DFT results

formula & symmetry & system & functional & remark & result & measured \\
\hline
CoCrGe2 & P21 & -3% uniaxial strain along [001] & vdW-DF2 & - & density of states within about 0.2 eV of the Fermi energy 0.723 states/eV per atom; near-E$_{F}$ spin polarization -5.70 %; maximum site-projected spin moment 1.002 μ_B & - \\
rock-salt CsF & Fm-3m, no. 225 & (001) in-plane biaxial strain of +3% & PBEsol & - & ρ 4.601 g/cc; avg. NN distance r$_{NN}$ 2.925 angstrom; shortest center-to-vertex distance in the F coordination polyhedron 2.925 angstrom; d$_{max}$ from F to its first coordination shell 3.061 angstrom; strain perpendicular to the (001) plane -1.599 % & unstrained CsF (Fm-3m): density = 4.65 g/cm³ \\
AuMn$_{2}$TiO$_{4}$ & Pmmm, no. 47 & - & PBE & - & density of states within about 0.2 eV of the Fermi energy 0.206 states/eV per atom; near-E$_{F}$ spin polarization -67.36 %; maximum site-projected spin moment 4.177 μ_B & - \\
InBN$_{2}$ & P-6m2, no. 187 & - & LDA & - & volume per atom 16.4 Å3/atom & - \\
TiWO$_{5}$ & Amm2, no. 38 & (010) in-plane biaxial strain of +2.4% & r²SCAN & - & elastic strain energy 21.33 meV atom⁻¹; mean in-plane normal stress in the tension-positive convention 10.48 GPa & - \\
B$_{4}$N$_{3}$P & Cm, no. 8 & - & optB88-vdW & - & reciprocal of the direction-averaged inverse hole effective mass 0.365 mₑ & - \\
WSi$_{2}$ & Fm-3m, no. 225 & - & PBE & - & average Fermi velocity 4.848 10⁵ m/s; energy relative to the P6422 phase 789.6 meV atom⁻¹ & - \\
FeCoNi & I4mm & - & LDA & - & magnetization M 1.56 Bohr magnetons per atom & Fe0.3333Co0.3333Ni0.3333 (alloy, Fm-3m): saturation moment per atom = 1.7 μB (5 K, SQUID magnetometry) \\
γ-Si$_{3}$N$_{4}$ & Fd-3m, no. 227 & (001) in-plane biaxial strain of +1.6% & LDA & - & computed direct band gap 2.973 eV & unstrained Si3N4 (c (cubic), Fd-3m): band gap = 4.8 eV \\
AlB$_{5}$N$_{6}$ & Amm2, no. 38 & - & LDA & - & CBM effective mass 0.61 mₑ & - \\
ZrHf$_{2}$C$_{3}$ & P-3m1, no. 164 & in the ZrTa$_{2}$C$_{3}$ lattice & PBEsol & - & ρ$_{0λ}$ along c 28.40 10⁻¹⁶ Ω m² & - \\
Co & Fm-3m, no. 225 & in the ferromagnetic phase & PBE & - & magnetization M 1.61 Bohr magnetons per atom & Co (fcc, Fm-3m): saturation moment per atom = 1.751 μB (extrapolated from measurements above the hcp-fcc transformation) \\
Ge7Si & Pmm2 & +3% biaxial strain in the (100) plane, other dimensions held & LDA & - & frequency of the lowest Γ-point optical mode (negative values denote imaginary frequencies) 78.52 cm-1 & - \\
Mg$_{7}$La & P4/mmm, no. 123 & (001)-plane biaxial strain: +2%, cell clamped out of plane & PBEsol & - & computed bandgap energy 0.00 eV & - \\
zinc-blende InP & F-43m, no. 216 & under uniaxial strain of -2% in the [111] direction & GW (G₀W₀@PBE) & - & computed direct band gap 1.216 eV & unstrained InP (cubic (-43m), F-43m): band gap = 1.35 eV \\
FeVSbO6 & P42nm & - & r²SCAN & - & computed E$_{CBM}$ − E$_{VBM}$ over the mesh k-points only (may exceed the true E$_{g}$, taken as 0 if below 0.1 eV) 0.73 eV & - \\
w-BN & P63mc & - & LDA & - & volume per atom 5.8 Å3/atom & BN (F-43m): volume = 5.91 Å³/atom (diffraction) \\
LiO$_{8}$ & C2/m, no. 12 & (001) in-plane biaxial strain of -1% & rev-vdW-DF2 & - & density of states within about 0.2 eV of the Fermi energy 0.333 states/eV per atom; elastic strain energy 0.619 meV atom⁻¹; mean in-plane normal stress in the tension-positive convention -1.004 GPa & - \\
NiCo$_{2}$Te$_{4}$ & Fd-3m, no. 227 & - & PET-OMat-S (machine-learned potential) & - & volume per atom 21.2 Å3/atom & - \\
CoFe & R-3m, no. 166 & relaxed from R-3m & PBE & - & lattice parameter along the a axis 2.513 angstrom; cell parameter along the c axis 24.97 angstrom; ρ 8.374 g/cc; avg. NN distance r$_{NN}$ 2.487 angstrom; min. NN distance for Co 2.461 angstrom & CoFe (wairauite, Pm-3m): density = 8.23 g/cm³ (calculated from X-ray cell) \\
trigonal BaSi2 & P-3m1 & - & PBE & - & frequency of the lowest Γ-point optical mode (negative values denote imaginary frequencies) 134.7 cm-1 & - \\
ordered Ga$_{0.5}$Al$_{0.5}$N & P3m1, no. 156 & P3m1 chemical order, 50% hetero-pairs & revPBE & - & computed bandgap energy 2.52 eV & - \\
wurtzite CdSe & - & under uniaxial strain of -1% in the [0001] direction & PBEsol+D3(BJ) & - & elastic strain energy 0.443 meV atom⁻¹; axial stress under uniaxial loading (tensile positive) -0.515 GPa & - \\
YScGa4N6 & Cm & - & LDA & doubtful & reciprocal of the direction-averaged inverse hole effective mass 1.450 mₑ & - \\
HgTlTe & Pnma, no. 62 & - & PET-MAD-S 1.6 (machine-learned potential) & doubtful: it relaxed to a cell whose proportions differ from the given one's by over 8%; without LO-TO splitting & highest optical phonon frequency at Γ 92 cm-1 & - \\
HfTa$_{3}$C$_{4}$ & C2/m, no. 12 & - & PBE & - & density of states within about 0.2 eV of the Fermi energy 0.285 states/eV per atom & - \\
GeSi2N4 & P21/m & -1.6% uniaxial strain along [010] & GFN1-xTB (tight binding) & - & elastic strain energy 2.909 meV atom⁻¹; axial stress under uniaxial loading (tensile positive) -4.949 GPa & - \\
ZrTa$_{2}$C$_{3}$ & P-3m1, no. 164 & - & PET-OMAD-S (machine-learned potential) & - & frequency of the lowest Γ-point optical mode (negative values denote imaginary frequencies) 110.1 cm-1 & - \\
ordered Cd$_{0.5}$Hg$_{0.5}$S$_{0.5}$Te$_{0.5}$ & P3m1, no. 156 & - & Stillinger-Weber (force field) & - & volume per atom 29.0 Å3/atom & - \\
RhPt$_{2}$Pd$_{2}$Au$_{3}$ & P2/m, no. 10 & (001) in-plane biaxial strain of -1% & PBE & - & density of states within about 0.2 eV of the Fermi energy 1.252 states/eV per atom; elastic strain energy 2.865 meV atom⁻¹; mean in-plane normal stress in the tension-positive convention -2.770 GPa & - \\
Cd2AsBr & P3m1 & on the lattice of Cd2AsCl & PBE & without LO-TO splitting & highest optical phonon frequency at Γ 205 cm-1 & - \\
CoNiSi2 & Pmm2 & - & PET-OMat-S (machine-learned potential) & - & volume per atom 11.4 Å3/atom & - \\